Simulation summary

triclinic Mn2FeMoO6 (space group P1, no. 1) | r2SCAN+U | largest atomic moment 4.09 μB | magnetisation 0.42 T | lead of parallel spins over the best other order -80 meV per magnetic atom; vs lab value: Mn2FeMoO6 (R3): ordered moment 4 μB (for Mn, 10 K, powder neutron diffraction)
orthorhombic Ca2IrO5 (space group Pnma, no. 62) | r2SCAN+rVV10 | bulk modulus 98 GPa
cubic Cu4MnSe4 (space group P-43m, no. 215) | r2SCAN meta-GGA | energy of formation -0.32 eV/atom
orthorhombic LiCaAs (space group Pnma, no. 62) | AFQMC on the volume (with the RPA's size correction and r2SCAN's curve) | volume by AFQMC 20.54 Å³ per atom | bulk modulus by AFQMC 40 GPa
orthorhombic ScFe4Si2 (space group Pnnm, no. 58) | r2SCAN meta-GGA | energy of formation -0.39 eV/atom
monoclinic TeBr (space group C2/m, no. 12) | rev-vdW-DF2 | net moment 0.00 μB/atom
monoclinic Sc3PtGe3 (10-1) (space group C2/m, no. 12) | r2SCAN meta-GGA | surface energy 1.36 J/m2
monoclinic ordered Sr0.5Ca0.5H2 (space group P21/m, no. 11) | HSE06 hybrid DFT | theoretical least direct gap 4.80 eV
Ni3Sn-type UPt3 | r2SCAN meta-GGA | bulk modulus 205 GPa; vs lab value: bulk modulus 208.1 GPa
monoclinic CoNbO4 (space group C2/m, no. 12) | HSE06 hybrid DFT | theoretical band gap 3.36 eV
trigonal ScInTe3 (space group P3m1, no. 156) | HSE06 hybrid DFT | size of the change in the HSE06 band gap for 1% of stretch in the plane 110.3 meV
monoclinic MgSiAsP (110) (space group Cc, no. 9) | r2SCAN meta-GGA | surface energy 0.99 J/m2
BaAg2SiS4 (space group I222) | r2SCAN meta-GGA | bulk modulus 45 GPa
tetragonal Cu2InGaS4 (space group I-4, no. 82) | r2SCAN+rVV10 | bulk modulus 83 GPa
Mn2SiB2 (space group Cmmm) | r2SCAN meta-GGA | energy of formation -0.30 eV/atom
monoclinic Ti4CO5 (space group C2/m, no. 12) | PBEsol+DMFT at 600 K, paramagnetic | mass enhancement by DMFT 1.20 | electronic heat capacity coefficient γ by DMFT, per formula unit 12.4 mJ/(mol K²) | instantaneous local moment by DMFT 1.389 μB | lasting local moment by DMFT 0.11 μB | paramagnet's gap by DMFT 0.0 eV
ZnGaPS (space group R3m) | r2SCAN+rVV10 | volume 19.8 Å³/atom
monoclinic Ba2P7Br (space group P21/m, no. 11) | diffusion Monte Carlo on cohesion (with LDA's fixed nodes) | cohesive energy by diffusion Monte Carlo 3.77 eV per atom
monoclinic NaSrPS4 (space group P21/m, no. 11) | r2SCAN+rVV10 | density 2.66 g/cm³ | energy above competing phases 11 meV/atom | cohesive energy 3.99 eV/atom
tetragonal MgAu2SnS4 (space group P-42m, no. 111) | HSE06 hybrid DFT | theoretical band gap 0.63 eV
La3Ni4Ga4 (space group I-43m), (111) surface | r2SCAN meta-GGA | surface energy 1.31 J/m2
tetragonal AgMg2AlSe4 (space group I-42m, no. 121) | r2SCAN+rVV10 | bulk modulus 55 GPa
tetragonal NbBO4 (space group I41/amd, no. 141) | r2SCAN meta-GGA | energy of formation -2.80 eV/atom
BaBi2O6 (space group P-31m) | r2SCAN meta-GGA | energy of formation -1.50 eV/atom
rhombohedral Ba3Sb2O8 (space group R-3m, no. 166) | r2SCAN meta-GGA | energy of formation -2.33 eV/atom
monoclinic Tc2Si (space group P21/m, no. 11) | r2SCAN meta-GGA | density 9.15 g/cm³ | cohesive energy 6.01 eV/atom | states at Fermi level 0.493 per eV per atom
Ca2TaMoO6 (space group P21/m) | r2SCAN+U | largest atomic moment 1.62 μB | magnetisation 0.00 T | lead of parallel spins over the best other order -53 meV per magnetic atom
Mg5VO6 (space group C2/m), element: V | harmonic phonons (r2SCAN, with PBEsol+U's Born charges) | lowest optical phonon at Γ (negative if imaginary) by r2SCAN 269 cm⁻¹ | highest phonon at Γ without the LO shift by r2SCAN 585 cm⁻¹ | lowest phonon among the waves that double the cell (negative if imaginary) by r2SCAN 171 cm⁻¹ | most imaginary phonon (negative, or 0 if there is none) by r2SCAN 0 cm⁻¹ | top of the phonon spectrum by r2SCAN 686 cm⁻¹ | mean phonon frequency by r2SCAN 390 cm⁻¹
Zn5Se4S (space group I-4) | HSE06 hybrid DFT | Young's modulus 78.4 GPa | shear modulus 30 GPa | bulk modulus 65 GPa
tetragonal Rh2CrSn (space group I4/mmm, no. 139) | r2SCAN meta-GGA | bulk modulus 188 GPa
La2SnSe (space group I41/amd), (105) surface | r2SCAN+rVV10 | surface energy 0.92 J/m2
ZnBeO2 (space group Pna21) | AFQMC on the volume (with the RPA's size correction) | volume by AFQMC 9.08 Å³ per atom | correction by AFQMC to the volume 0.9 % | bulk modulus by AFQMC 168 GPa